crystal  space group  system  functional  remark  result  experiment
Y3Cu3Al2In  Amm2  -  GGA-PBEsol  -  volume 19.1 Å³/atom  -
Ta6CrRu  I4/mmm  -  HSE  -  density of states within about 0.4 eV of the Fermi level 0.544 states/eV per atom  -
MnSe  P6_3/mmc  -  PBEsol+SOC  not the ground state  net magnetic moment 1.92 μB/atom  -
Au3Al2  R-3m  neutral native Au interstitial (Au_i), 35-atom supercell  optB88-vdW  -  density of states within about 0.4 eV of the Fermi level 0.309 states/eV per atom  -
ZrAlMoN3(110) surface  I4mm  film thickness 6.5 Å  r²SCAN  -  mean distance to the nearest neighbour 2.027 Å; distance between the film's outermost nuclei 4.573 Å; shortest distance between two atoms 1.964 Å  -
Fe10Si  -  (100) film, about 10 Å thick, with Ni for the outermost Fe  optPBE-vdW  -  net magnetic moment 1.95 μB/atom  -
TiAu4Zn3  Cmmm  -  r²SCAN  -  reflectance at 589 nm 61.73 %; refractive index at 589 nm 2.786; extinction coefficient at 589 nm 3.845; refractive index at 193 nm 1.165; extinction coefficient at 193 nm 1.825  -
two-layer pseudowollastonite (CaSiO3)  C2/c  Lu at the Ca position (LuCa) (site 2 of 2), on 1 of 6 sublattice sites  GGA-PBEsol  -  substitution energy 1.77 eV  -
La2CoNiO6(11-20) surface  R-3  film thickness 5.4 Å  GGA-PBEsol  -  density of states within about 0.2 eV of the Fermi level 0.527 states/eV per atom; spin polarisation near the Fermi level -67.73 %; largest spin moment on one atom 1.782 μB  -
SnSi4C  Imm2  (100) surface, 3.6 Å film  DFT-LDA  -  electron affinity 4.04 eV  -
Al7SiP6As2  P1  near configuration  LAK  doubtful: it includes the strain energy of another functional's geometry  interaction energy of the pair (negative for attraction) 0.022 eV  -
AgCuFe2O4  P-6m2  -  r²SCAN  -  largest spin moment on one atom 4.053 μB  -
Pb3SnS4  Pm  Cu at the Sn position (CuSn), on 1 of 4 sublattice sites  vdW-DF2  -  computed widest gap near the Fermi level 0.355 eV; computed gap between filled and empty levels 0.000 eV  -
CoPt2Cu  P4/mmm  -  HSE  -  computed band gap 0.00 eV  -
Mg3RhAl3Si2  P-62m  (10-10) surface, 17.4 Å film  HSE  -  work function 3.98 eV  -
AuSbS2  P-1  neutral S vacancy defect (VS) (site 2 of 2), 32-atom cell, chemical potentials of the pure elements  GGA-PBEsol  doubtful: it includes the strain energy of another functional's geometry  formation energy 1.33 eV  -
BaPbAl4O8  Pm  -  GGA-PBEsol  -  mean electronic relative permittivity 3.386; long-wavelength refractive index (mean over directions) 1.840  -
AgAl3(010) surface  Pmmn  film thickness 6.0 Å  r²SCAN  -  surface energy 1.11 J/m2  -
Sc2HfGe2(100) surface  P4/mbm  film thickness 3.6 Å  HSEsol  -  density of states within about 0.2 eV of the Fermi level 0.772 states/eV per atom  -
Sn2Se3Te  Pm  sheet, 2 layers  rVV10  -  cleavage energy 0.42 J/m2  -
TaW2SnS8  Cm  2D slab, 2 monolayers  r2SCAN+SOC  -  density of states within about 0.2 eV of the Fermi level 0.274 states/eV per atom  -
Y2ScN3(11-20) surface  P-3m1  film thickness 8.4 Å  HSEsol  -  computed smallest direct gap 1.019 eV  -
A15 Nb3Pb  Pm-3n  -  r²SCAN  -  density 10.53 g/cm³; mean distance to the nearest neighbour 2.754 Å; lattice constant a 5.351 Å; mean distance from Pb to its 12 nearest neighbours 2.991 Å  a = 5.27 Å (diffraction)
Ti2Co3NiSi2Ge2  C2  -  PET-OMat-S (machine-learned potential)  -  formation energy -0.45 eV/atom  -